At the Stillinger-Weber (force field) level, greenockite (cadmium monosulfide) (+2% axial strain along [11-20] at fixed cross-section) shows an E_strain of 3.578 meV per atom and a tension-positive uniaxial stress of 2.282 GPa.
At the SevenNet-0 (machine-learned potential) level, PdNi3Si4 (space group Amm2) shows a frequency of the lowest Γ-point optical mode (negative values denote imaginary frequencies) of 83.05 cm-1.
At the DFT (LDA) level, rutile tin(IV) oxide (space group P42/mnm) ((100) plane strained biaxially by +3%, remaining dimensions unchanged) shows an E_strain of 29.45 meV per atom and an average of the two in-plane principal stresses (tension taken as positive) of 11.94 GPa.
According to PET-MAD-S 1.6 (machine-learned potential), WMoN2 (space group P3m1) has an elastic stiffness c44 of 42.61 GPa, an isotropic Poisson ratio (VRH) of 0.377, a polycrystalline longitudinal elastic wave velocity v_l of 5.521 km s⁻¹, a polycrystalline transverse sound velocity of 2.457 km s⁻¹ and a θ_D from the mean sound velocity of 362.2 K.
At the PET-OMat-S (machine-learned potential) level, LaAg4Al2 (space group I4/mmm) shows a bulk modulus K of 80 GPa.
At the MS1 level, ordered Sc0.5Ga0.5N (space group Cm) shows a mean atomic volume of 12.6 Å^3/atom.
At the DFT-PBEsol level, ordered SrS0.25Se0.75 (space group P4/mmm) (remark: doubtful) shows an electron effective mass m* of 0.38 m_e.
According to DFT (r2SCAN), GaAl2Sb3 (space group C222) has a mean atomic volume of 29.3 Å^3/atom.
According to hybrid DFT (HSE06), NaYSeTe (space group R3m) (constrained to the NaBiSeTe lattice) has a calculated direct band gap of 3.179 eV.
According to HISS, Pt3Mg (space group Pm-3m) has a mean atomic volume of 14.9 Å^3/atom. When Pt3Mg (P4/mmm) is measured, the volume is 14.00 Å³/atom (diffraction).
According to DFT (r2SCAN), cadmium germanium diphosphide (CdGeP2) (space group P-4m2) (constrained to the ZnGeP2 lattice) has a nearest-neighbor distance averaged over all atoms of 2.315 Å and an avg. NN distance at the Cd site (4 neighbors) of 2.411 Å.
According to DFT (r2SCAN), AuPd (space group P-6m2) has a θ_D from the mean sound velocity of 218.4 K.
At the hybrid DFT (HSE06) level, In2Al2N3As (space group Pmm2) shows a frequency of the lowest Γ-point optical mode (negative values denote imaginary frequencies) of 70.26 cm-1.
According to DFT (r2SCAN), Ti3Si5C8 (space group P3m1) (remark: doubtful) has a κ_L,c(300 K) of 34.79 W m-1 K-1.
At the GW (G0W0 from HSE06) level, NaScIn2Cl6 (space group R3) shows a calculated band gap of 5.89 eV.
At the DFT (LDA) level, Ti3VCN (space group Imm2) shows a near-Fermi-level density of states (DOS, window half-width ≈ 0.2 eV) of 0.530 states/eV per atom.
According to PET-MAD-S 1.6 (machine-learned potential), TeSeO6 (space group R32) ((2,2) superlattice) has a lattice thermal conductivity (κ_xx + κ_yy + κ_zz)/3 at 300 K of 33.24 W m-1 K-1, a κ_L perpendicular to c at 300 K of 26.40 W m-1 K-1, a κ_L,c(300 K) of 46.92 W m-1 K-1 and a Tr(κ_L)/3 at 300 K with zero isotopic mass variance of 34.26 W m-1 K-1.
According to DFT-PBEsol, CdZn2SSe2 (space group I-4m2) has a bulk modulus K of 65 GPa.
At the TASK level, CsLi2LaI6 (space group R3) shows a calculated band gap of 3.73 eV.
At the DFT-PBEsol level, TiTaRuAl (space group Pmmm) shows a bulk modulus K of 187 GPa.
At the HSE06+D3 level, InSiTe3 (space group P-31m) (+1.6% equibiaxial strain in (0001)) shows a unit-cell parameter a of 7.162 Å, a lattice parameter c of 7.231 Å, a ρ_calc of 5.435 g/cc, a nearest-neighbor distance averaged over all atoms of 2.573 Å, a shortest center-to-vertex distance in the Te coordination polyhedron of 2.514 Å and a largest Te–ligand distance in the first coordination shell of 2.514 Å.
According to rVV10, ordered GaBr0.25Cl0.75 (space group Cm) has a ρ_calc of 3.567 g/cc, a nearest-neighbor distance averaged over all atoms of 2.481 Å, a unit-cell parameter a of 7.633 Å, a unit-cell edge length b of 9.561 Å, a lattice parameter c of 6.240 Å and a ∠(a, c) of the conventional cell of 108.0 deg.
At the optPBE-vdW level, ZrTi3Zn2N2 (space group Pm) shows a near-Fermi-level density of states (DOS, window half-width ≈ 0.4 eV) of 0.589 states/eV per atom and a Ti2ZnN–Zr2ZnN mixing energy (R-3m endmembers as reference) of 20.50 meV per atom.
At the DFT-PBEsol level, MgMoNi2C (space group P4/mmm) shows a calculated band gap of 0.00 eV.
At the vdW-DF2 level, MnCoNi4 (space group Pmm2) (at 5 GPa) shows a near-Fermi-level density of states (DOS, window half-width ≈ 0.2 eV) of 1.478 states/eV per atom, a spin polarization around the Fermi energy of -29.20 % and a largest local spin magnetic moment μ_spin of 2.889 Bohr magnetons.
At the DFT (r2SCAN) level, BaMgAl (space group I4/mmm) (uniaxial strain ∥ [110]: -2%) (remark: without LO-TO splitting) shows a maximum zone-center phonon frequency (no LO-TO splitting) of 297 cm-1.
At the SevenNet-l3i5 (machine-learned potential) level, SrGa2O4 (space group Fd-3m) shows a mean atomic volume of 13.1 Å^3/atom. Experiment gives SrGa2O4 (P21/c) a volume of 14.42 Å³/atom (diffraction).
According to LAK, Zr2CoRh (space group P4/mmm) has a net spin moment of 0.38 Bohr magnetons per atom.
According to DFT (r2SCAN), La3LuSe4F4 (space group Imm2) has a mean atomic volume of 25.2 Å^3/atom.
According to AM05, MnW3V8 (space group P-4m2) (remark: doubtful: it includes the strain energy of another functional's geometry) has a WV2–MnV2 mixing energy (Fd-3m endmembers as reference) of 29.86 meV per atom.
According to HISS, NiAs-type ScTe (space group P63/mmc) has a near-Fermi-level density of states (DOS, window half-width ≈ 0.2 eV) of 0.449 states/eV per atom.
According to PET-OMAD-S (machine-learned potential), CsBe4As3 (space group P4/mmm) has a mean atomic volume of 18.1 Å^3/atom.